Crystal, Space group, System, measured, Theory, Remark, Result
BiSb3SeTe5, Cm, "neutral Sb interstitial, 30-atom cell", -, PBE+D3(BJ), -, displacement d_max of the most displaced host atom 0.868 Å
ordered PbSe0.5Te0.5 (001), "P-1, no. 2", 7.3 Å slab, "bulk PbSe0.5Te0.5 (alloy, Fm-3m): band gap = 0.3 eV (300 K, optical gap)", DFT (PBEsol), -, calculated bandgap energy 0.27 eV
Sn4Si3GeO16, Imm2, "neutral O vacancy (site 5 of 8), 24-atom cell, from the pure elements", -, DFT (r2SCAN), doubtful: it includes the strain energy of another functional's geometry, E_form 4.19 eV
bismuth antimonide (11-20), "R3m, no. 160", 4.5 Å slab, -, HSE06@PBE, "doubtful: the step to a band edge, which was taken from another method's bands, may not hold here", calculated bandgap energy 0.23 eV
Nb1 S2 Te2 W1, "P3m1, no. 156", "Bi_Te center (next to 3 Nb), with 12.5% bismuth", -, PBE+D3(BJ), -, DOS within ~0.4 eV of EF 0.396 states/eV per atom
zirconium silicon telluride, "P4/nmm, no. 129", -, volume = 21.58 Å³/atom (diffraction), SevenNet-l3i5+D3(BJ) (machine-learned potential), doubtful: it relaxed to a cell whose proportions differ from the given one's by over 8%, cell volume per atom 20.3 Å3/atom
zinc metasilicate, "C2/m, no. 12", -, -, PBE0, -, calculated maximum gap around the Fermi energy 5.808 eV; calculated E_LUMO − E_HOMO 5.808 eV
layered LiMoO2 (11-20), "R-3m, no. 166", 8.3 Å slab, -, DFT (PBEsol), -, DOS within ~0.2 eV of EF 0.321 states/eV per atom
La1 Y1 (11-20), "R3m, no. 160", 5.5 Å slab, -, DFT (r2SCAN), -, DOS within ~0.2 eV of EF 1.853 states/eV per atom
zinc silicate, "I-42d, no. 122", "Ag_Zn center, 1-in-8 replacement", -, DFT (PBE), -, total spin moment ms of the cell 1 Bohr magnetons; largest local spin magnetic moment μ_spin 0.386 Bohr magnetons
Ga2 In1 Sb3, "I-4m2, no. 119", -, -, DFT (LDA), doubtful, C44 34.58 GPa; Hill-averaged Poisson ratio 0.286; empirically estimated Vickers hardness 3.931 GPa; polycrystalline longitudinal elastic wave velocity vl 3.881 km s⁻¹; aggregate shear-wave velocity VS 2.124 km s⁻¹; elastic Debye temperature θD 227.7 K
Ge2As2Te5, P-3m1, "Bi substituting for Te (next to 6 Ge), 20% Bi", -, rev-vdW-DF2, -, unit-cell edge length a 4.112 Å; mean dopant–neighbour distance over the 6 closest atoms 2.979 Å; per-atom volume change ΔV/V0 -1.440 %
Pb1 Ti3 (0001), "P63/mmc, no. 194", 4.7 Å slab, -, SevenNet-l3i5 (machine-learned potential), -, surface energy per unit area 0.80 J/m2
Co2 In1 Li3 O6, "C2/m, no. 12", -, -, hybrid DFT (HSE06), doubtful: it includes the strain energy of another functional's geometry, mixing energy relative to LiCoO2 and LiInO2 in the R-3m structure 55.72 meV atom⁻¹
Ge1 In2 O7 Si1, "Cm, no. 8", -, -, TPSS, -, electron effective mass m* 0.31 m_0
MnP-type NiSi, Pnma, -, -, RPBE, -, DOS within ~0.2 eV of EF 0.261 states/eV per atom